First-principles data

monoclinic CuCo<sub>2</sub>CrO<sub>4</sub> (space group C2/m)
functional: PET-OMat-S (machine-learned potential)
polycrystalline shear modulus in the Voigt-Reuss-Hill approximation: 47.03 GPa
aggregate Young's modulus Y (VRH): 128.2 GPa
Poisson's ratio (Hill): 0.363
longitudinal wave velocity of the polycrystalline aggregate: 6.116 km s⁻¹
speed of sound (shear waves, polycrystal): 2.834 km s⁻¹
Debye characteristic temperature from elastic data: 433.4 K

VTaSi2 (space group Cmmm)
functional: PET-MAD-S 1.6 (machine-learned potential)
volume: 14.3 Å³ per atom

monoclinic ordered In<sub>0.5</sub>Al<sub>0.5</sub>GaO<sub>3</sub> (space group Cm)
functional: LDA
remark: doubtful: it includes the strain energy of another functional's geometry
formation energy from the elements: -2.34 eV per atom

tetragonal ordered CuCoAs<sub>0.5</sub>Sb<sub>0.5</sub> (space group P4mm)
functional: PET-OMat-S (machine-learned potential)
elastic tensor component C<sub>44</sub>: 22.31 GPa

monoclinic ordered Mg<sub>0.5</sub>Zn<sub>0.5</sub>O (space group Cm), at 4 GPa
functional: rigid-ion Morse (force field)
volume: 11.5 Å³ per atom

InTe (space group P63/mmc)
functional: PBEsol0
computed band-gap energy: 1.31 eV
observed: InTe (P63/mmc): band gap = 2.1 eV (film, 1 layer, scanning tunnelling spectroscopy)

tetragonal ordered AlAs<sub>0.5</sub>Sb<sub>0.5</sub> (space group P-4m2)
functional: PBEsol
lowest ω<sub>opt</sub>(Γ) (< 0 if imaginary): 74.45 cm-1

cubic PbInO<sub>3</sub> (space group Pm-3m)
functional: MACE-MPA-0 (machine-learned potential)
polycrystalline shear modulus in the Voigt-Reuss-Hill approximation: 36.28 GPa
aggregate Young's modulus Y (VRH): 96.15 GPa
highest phonon frequency at q = 0 for the cell used in the calculation: 668.9 cm-1
Poisson's ratio (Hill): 0.325
longitudinal wave velocity of the polycrystalline aggregate: 4.119 km s⁻¹
speed of sound (shear waves, polycrystal): 2.097 km s⁻¹